First-principles data

formula & space group & case & theory & mean atomic volume [Å³/atom] & measured \\
\hline
hexagonal HfB$_{2}$ & - & (0001) biaxial strain, ε = +1.6% & MACE-MPA-0 (machine-learned potential) & 10.2 & unstrained HfB2 (P6/mmm): volume 9.90 Å³/atom (diffraction) \\
GaAlSb2 & P3m1 & at 20 GPa & DFT (LDA) & 22.7 & - \\